First-principles data

LiNa2BiCl6 in R3 was studied in DFT-PBEsol, where its shear modulus (Hill average) equals 8.43 GPa, its Young's modulus (Hill average) equals 22.60 GPa, its elastic constant C11 equals 36.38 GPa, its elastic constant C12 equals 19.35 GPa and its elastic constant C13 equals 17.34 GPa. Within DFT-r2SCAN, BaGeF6 in R-3m is found to have an energy of formation of -3.4 eV/atom. Within PET-OMat-S (machine-learned potential), tetragonal zinc germanate in I-42m (remark: without LO-TO splitting) is found to have a top optical phonon of 702 cm-1. In experiments on Zn2GeO4 (R-3), the highest zone-centre phonon is 802 cm⁻¹ (micro-Raman). Within r2SCAN+D3(BJ), tetragonal Ta2Se in P4/nmm ((001) in-plane biaxial strain of +1%) (remark: without LO-TO splitting) is found to have a top optical phonon of 222 cm-1. Within DFT (LDA), Pt4GeSi in P4mm is found to have a volume of 15 Å³/atom. Cu2GeTe3 in Imm2 (+1% biaxial strain in the (010) plane) was studied in DFT-HSE06, where its density of states within about 0.2 eV of the Fermi level equals 0.072 states/eV per atom, its energy relative to the unstrained cell equals 1.779 meV/atom and its mean in-plane stress, positive in tension equals 1.025 GPa. scheelite strontium tungstate in I41/a (+0.75% uniaxial strain parallel to [110]) was studied in DFT-PBEsol, where its volume equals 14 Å³/atom. tetragonal CaGeO in P4/nmm (lattice parameters set to CaGeN values) was studied in HISS, where its density of states within about 0.2 eV of the Fermi level equals 0.209 states/eV per atom.